DFT results

ordered In$_{0.5}$Ga$_{0.5}$Te (I4/mcm) | DFT-r2SCAN | cell volume per atom 30.7 A^3/atom
Hf5AlC2 (P-6m2) | DFT-r2SCAN | cell volume per atom 17.2 A^3/atom
Co$_{4}$ZrTaSi$_{4}$ (Cmmm), -1.6% isotropic strain within the (001) plane | MS-B86bl | cell volume per atom 12.6 A^3/atom
SnMo$_{3}$S$_{2}$Se$_{6}$ (P3m1) | rVV10 | cell volume per atom 21.7 A^3/atom
Mg$_{2}$GaSi (Amm2), -0.75% [100] uniaxial strain | DFT-HSE06 | cell volume per atom 19.3 A^3/atom
BaRh$_{6}$Si$_{4}$ (P-6m2) | DFT-HSE06 | cell volume per atom 14.9 A^3/atom
Sc$_{3}$CoPd$_{2}$ (P4/mmm) | DFT-r2SCAN | cell volume per atom 17.2 A^3/atom
WMo$_{2}$ (Cmcm) | SevenNet-0 (machine-learned potential) | cell volume per atom 16.1 A^3/atom
ZnS (P3m1) | DFT-HSE06 | cell volume per atom 20.0 A^3/atom [lab value: ZnS (8-layer polytype, P63mc): volume 19.71 Å³/atom (diffraction)]
ZrAl3-type Pd$_{3}$In, +1% [001] uniaxial strain | DFT-HSE06 | cell volume per atom 16.0 A^3/atom
ordered K$_{0.5}$Na$_{0.5}$MgBi (P4mm) | DFT-r2SCAN | cell volume per atom 31.5 A^3/atom
Lu4SnC2As (P-6m2) | BEEF-vdW | cell volume per atom 20.0 A^3/atom
ordered Sn$_{0.5}$Ge$_{0.5}$ (Pmm2) | DFT-r2SCAN | cell volume per atom 28.8 A^3/atom
Ag$_{3}$PS$_{4}$ (Pmn2$_{1}$) | DFT-r2SCAN | cell volume per atom 21.5 A^3/atom [lab value: volume 21.32 Å³/atom (diffraction)]
Li3UO4 (I4/mmm), +1% uniaxial strain along [100] | HISS | cell volume per atom 10.4 A^3/atom
In$_{2}$GaAl$_{3}$Sb$_{6}$ (P-4m2) | PET-OMAD-S+D3(BJ) (machine-learned potential) | cell volume per atom 29.7 A^3/atom